Calculated properties

Formula  Space group  Case  Theory  Remark  Result  measured
ordered GaTe₀.₅Se₀.₅  No. 164  nanosheet, layer count 2  PBEsol+D3  -  cleaving energy 0.31 J m-2  -
Na₂Li₂InVO₆  No. 8  -  PBEsol  doubtful  m_e* 4.15 mₑ  -
ordered MgBr₁.₅I₀.₅  No. 156  S-for-I substitution (S_I), dopant: S, 25%  PBE+D3(BJ)  -  cell length a 3.822 Å; unit cell dimension c 12.94 Å; average distance from the impurity site to the 3 nearest atoms 2.487 Å; volumetric strain based on volume per atom -2.864 %  -
MgNb2O6  P-421m  -  SevenNet-l3i5 (machine-learned potential)  -  ΔH_f -2.60 eV per atom  MgNb2O6 (Pbcn): formation enthalpy = -2576 kJ/mol (powder, DSC heat of reaction of MgO with Nb2O5)
thortveitite-type Mn₂V₂O₇  -  -  HSE06  not the ground state  largest local spin magnetic moment μ_spin 4.068 μ_B  Mn2V2O7 (alpha, triclinic, P-1): ordered moment = 5.19 μB (single crystal, for Mn, 4 K, single-crystal neutron diffraction refinement)
ordered Sc₀.₆Al₀.₄N  No. 71  -  PBEsol  -  m_e* 0.32 mₑ  -
Pb7S6Se  R-3m  Br substituting for S (site 2 of 3), 16.7% Br  LDA  -  calculated HOMO-LUMO gap 0.000 eV  -
YSc₃B₈  No. 191  C-for-B substitution (C_B) (site 1 of 2), sublattice concentration 1/16  LAK  doubtful: it includes the strain energy of another functional's geometry  energy of substitution 0.70 eV  -
zinc-blende InAs  No. 216  -  HSEsol  -  calculated E_gap 0.36 eV  band gap = 0.35 eV (298 K)
B20 NiSi  No. 198  Pt-for-Ni substitution (Pt_Ni), sublattice concentration 1/16  r2SCAN  -  density of states N(E) averaged over approximately E_F ± 0.4 eV 0.338 states/eV per atom  -
AgCuNiSn (100) surface  No. 31  t_film = 6.7 Å  PBE  -  surface formation energy 0.90 J m-2  -
Cu₂GaAlO₄  No. 164  neutral missing Ga atom (v_Ga), calculated in a cell of 32 atoms  RPBE  -  calculated largest energy gap near the Fermi level 1.362 eV; calculated HOMO-LUMO gap 0.000 eV  undoped CuAl0.5Ga0.5O2 (alloy, R-3m): band gap = 2.84 eV (optical absorption)